According to PBEsol, TiNbSe4 in Cmmm, orthorhombic (remark: without LO-TO splitting) has a highest zone-center phonon of 328 cm⁻¹.
At the LDA level, moschelite (HgI) in I4/mmm (remark: without LO-TO splitting) shows a highest zone-center phonon of 184 cm⁻¹. As measured, it has a highest zone-centre phonon of 194 cm⁻¹ (Raman and infrared spectroscopy).
At the PET-MAD-S 1.6 (machine-learned potential) level, Ca3La3Sn2 in Pmmm (remark: without LO-TO splitting) shows a highest zone-center phonon of 200 cm⁻¹.
At the PBEsol level, zinc-blende InSb in F-43m (remark: without LO-TO splitting) shows a highest zone-center phonon of 172 cm⁻¹. Measurements on it find a highest zone-centre phonon of 179.6 cm⁻¹ (zincblende, 300 K, polarized micro-Raman).